Computed values

According to r²SCAN, orthorhombic Be2SeS [Pna21, No. 33] has a lattice thermal conductivity in its best direction at 300 K by the Boltzmann equation in r2SCAN of 47.56 W/(m K).

At the r²SCAN level, CoAs [Pnma] shows a volume of 13 Å³ per atom. When it is measured, the volume is 13.52 Å³/atom (diffraction).